Simulation summary

| formula | space group | experiment | theory | remark | result |
|---|---|---|---|---|---|
| Cr2O3F | Pc, #7 | - | r²SCAN+U | - | maximum local magnetic moment 2.25 Bohr magnetons; magnetic polarization J 0.99 T; min(E_non-FM) − EFM 38 meV per magnetic atom |
| FeTa2B2 | P4/mbm, #127 | - | DFT-r2SCAN | - | maximum local magnetic moment 2.19 Bohr magnetons; magnetic polarization J 0.00 T; magnitude of the spin polarization at the Fermi level 0.0 %; min(E_non-FM) − EFM -52 meV per magnetic atom |
| CoCl2 | Pbca | CoCl2 (R-3m): ordered moment = 3 μB (for Co, neutron diffraction) | DFT-PBE | - | maximum local magnetic moment 0.90 Bohr magnetons; magnetic polarization J 0.17 T |
| Mn3Co2F10 | C2/m, #12 | - | r²SCAN+U | - | maximum local magnetic moment 4.27 Bohr magnetons; magnetic polarization J 0.57 T; min(E_non-FM) − EFM -24 meV per magnetic atom |
| TcIrFe2O8 | Imm2, #44 | - | DFT-r2SCAN | - | maximum local magnetic moment 3.70 Bohr magnetons; magnetic polarization J 0.00 T; magnitude of the spin polarization at the Fermi level 74 %; min(E_non-FM) − EFM -93 meV per magnetic atom |
| Fe2Sr8O7N2 | C2/m, #12 | - | r²SCAN+rVV10 | - | maximum local magnetic moment 2.75 Bohr magnetons; magnetic polarization J 0.00 T; min(E_non-FM) − EFM -217 meV per magnetic atom |
| Mn3CrLi5As4 | Cm, #8 | - | DFT-r2SCAN | - | maximum local magnetic moment 3.98 Bohr magnetons; magnetic polarization J 0.00 T |
| Gd2Rb3O5 | Pm, #6 | - | DFT-r2SCAN | - | maximum local magnetic moment 6.86 Bohr magnetons; magnetic polarization J 0.00 T; min(E_non-FM) − EFM -4 meV per magnetic atom |
| IrSc2O6 | P42/mnm, #136 | - | DFT-r2SCAN | - | maximum local magnetic moment 1.10 Bohr magnetons; magnetic polarization J 0.00 T; min(E_non-FM) − EFM -67 meV per magnetic atom |
| NiNd2BaO5 | Immm, #71 | - | DFT-PBE | 4f moments left out | maximum local magnetic moment 1.39 Bohr magnetons; magnetic polarization J 0.00 T; min(E_non-FM) − EFM -133 meV per magnetic atom |
| SnCrRb2Te4 | I222, #23 | - | DFT-r2SCAN | - | maximum local magnetic moment 3.67 Bohr magnetons; magnetic polarization J 0.00 T; min(E_non-FM) − EFM -28 meV per magnetic atom |
| ZnNiO2 | P4/mmm | - | r²SCAN+U+rVV10 | - | maximum local magnetic moment 1.66 Bohr magnetons; magnetic polarization J 0.00 T; min(E_non-FM) − EFM -115 meV per magnetic atom |
| CrN (chromium nitride) | F-43m, #216 | CrN (NaCl type): ordered moment = 2.4 μB (for Cr, low temperature, neutron diffraction) | DFT-r2SCAN | - | maximum local magnetic moment 1.80 Bohr magnetons; magnetic polarization J 1.17 T; magnitude of the spin polarization at the Fermi level 3 %; min(E_non-FM) − EFM 19 meV per magnetic atom |
| Os2Sr2O7 | Imm2, #44 | - | DFT-r2SCAN | - | maximum local magnetic moment 1.19 Bohr magnetons; magnetic polarization J 0.00 T |
| Fe2O7C2 | P-1, #2 | - | DFT-PBE | - | maximum local magnetic moment 3.30 Bohr magnetons; magnetic polarization J 0.00 T; min(E_non-FM) − EFM -362 meV per magnetic atom |
| LaTcO3 | Pnma | - | DFT-r2SCAN | - | maximum local magnetic moment 1.12 Bohr magnetons; magnetic polarization J 0.00 T; min(E_non-FM) − EFM -33 meV per magnetic atom |
| La3B12O2 | I4/mmm, #139 | - | DFT-PBE | - | maximum local magnetic moment 0.20 Bohr magnetons; magnetic polarization J 0.00 T; magnitude of the spin polarization at the Fermi level 0.0 %; min(E_non-FM) − EFM -45 meV per magnetic atom |
| MnIrSi | Pnma | ordered moment = 3.8 μB (for Mn, non-collinear cycloidal magnetic structure, neutron scattering) | DFT-PBE | - | maximum local magnetic moment 3.42 Bohr magnetons; magnetic polarization J 0.00 T; magnitude of the spin polarization at the Fermi level 0.0 %; min(E_non-FM) − EFM -30 meV per magnetic atom |
| CrRb2Cl5 | I4mm, #107 | - | r²SCAN+rVV10 | - | maximum local magnetic moment 2.58 Bohr magnetons; magnetic polarization J 0.15 T; min(E_non-FM) − EFM 0.0 meV per magnetic atom |
| FeNi3O4 | I4/mmm, #139 | - | r²SCAN+rVV10 | - | maximum local magnetic moment 3.51 Bohr magnetons |
| FeI3 (iron(III) iodide) | P-31m, #162 | - | r²SCAN+rVV10 | - | maximum local magnetic moment 3.81 Bohr magnetons; magnetic polarization J 0.00 T; min(E_non-FM) − EFM -21 meV per magnetic atom |
| Eu2PtAsCl | R3m | - | DFT-r2SCAN | - | maximum local magnetic moment 6.86 Bohr magnetons; magnetic polarization J 1.32 T; magnitude of the spin polarization at the Fermi level 74 %; min(E_non-FM) − EFM 8 meV per magnetic atom |
| U(PO4)Cl | Cmcm | - | r²SCAN+U | the magnetic order is undecided | maximum local magnetic moment 1.68 Bohr magnetons; magnetic polarization J 0.21 T; min(E_non-FM) − EFM 0.0 meV per magnetic atom |
| Al2GdSi2C4 | P-3m1, #164 | - | DFT-r2SCAN | - | maximum local magnetic moment 7.00 Bohr magnetons; magnetic polarization J 0.00 T; magnitude of the spin polarization at the Fermi level 0.0 %; min(E_non-FM) − EFM -6 meV per magnetic atom |
| NiCN2 | R-3m | - | DFT-r2SCAN | - | maximum local magnetic moment 1.50 Bohr magnetons; magnetic polarization J 0.00 T; min(E_non-FM) − EFM -117 meV per magnetic atom |
| TcVSr2O6 | I4/m, #87 | - | r²SCAN+U | - | maximum local magnetic moment 1.41 Bohr magnetons; magnetic polarization J 0.00 T; min(E_non-FM) − EFM -143 meV per magnetic atom |
| MnHfF6 | Fm-3m | - | r²SCAN+U | - | maximum local magnetic moment 4.29 Bohr magnetons; magnetic polarization J 0.00 T; min(E_non-FM) − EFM -1 meV per magnetic atom |
| brownmillerite-type Fe2Sr2O5 | Ima2, #46 | Fe2Sr2O5 (Pnma): ordered moment = 4.5 μB (for Fe, 77 K) | r²SCAN+U | - | maximum local magnetic moment 3.89 Bohr magnetons; magnetic polarization J 0.00 T; min(E_non-FM) − EFM -238 meV per magnetic atom |
| LiV2Cl6 | P312 | - | r²SCAN+U+rVV10 | - | maximum local magnetic moment 2.14 Bohr magnetons; magnetic polarization J 0.00 T; min(E_non-FM) − EFM -1 meV per magnetic atom |
| Mn4La2Ba2O11 | Pmmm, #47 | - | r²SCAN+U | - | maximum local magnetic moment 3.28 Bohr magnetons; magnetic polarization J 0.00 T; magnitude of the spin polarization at the Fermi level 0.0 %; min(E_non-FM) − EFM -11 meV per magnetic atom |
| MnCuK2F6 | P4/m, #83 | - | r²SCAN+U | the magnetic order is undecided | maximum local magnetic moment 4.12 Bohr magnetons; magnetic polarization J 0.34 T; magnitude of the spin polarization at the Fermi level 100 %; min(E_non-FM) − EFM -41 meV per magnetic atom |
| AuPtF6 | C2/c, #15 | - | DFT-r2SCAN | - | maximum local magnetic moment 0.54 Bohr magnetons; magnetic polarization J 0.00 T; min(E_non-FM) − EFM -19 meV per magnetic atom |